First-principles data

Zr8Sc, film, in (001) orientation,, t ≈ 9 Å, outermost Sc atoms replaced with Hf | DFT-PBEsol | calculated band-gap energy: 0.00 eV
HfZrSi2Se8 [I-4] | DFT-HSE06 | cell volume per atom: 21.7 Å³/atom
Ga4PdSc5 [P4/mmm] | DFT-PBEsol | cell volume per atom: 18.0 Å³/atom
Ti2TaRu3 [Cmmm], (100) surface, 8.7 Å film | DFT-PBEsol | DOS near E_F (about ±0.2 eV): 0.738 states/eV per atom
Nb5Cr4Fe [P4/mmm], (101) surface, 6.0 Å film | r2SCAN+rVV10 | surface formation energy: 2.76 J/m2
Cd8Se5Te3 [P3m1], neutral interstitial selenium, 48-atom simulation cell | B1WC | calculated widest gap in the density of states around E_F: 0.807 eV | calculated highest occupied to lowest unoccupied eigenvalue gap: 0.807 eV
NaLa2RuO6 [P21/c] | AM05 (remark: not the ground state) | largest local spin magnetic moment μ_spin: 1.896 μB [measured: ordered moment 1.87 μB (for Ru, at 4 K, by neutron diffraction, on a powder)]
PtIrLaSi2(100) surface [P4/nmm], t_film = 6.3 Å | vdW-DF-cx | DOS near E_F (about ±0.2 eV): 0.731 states/eV per atom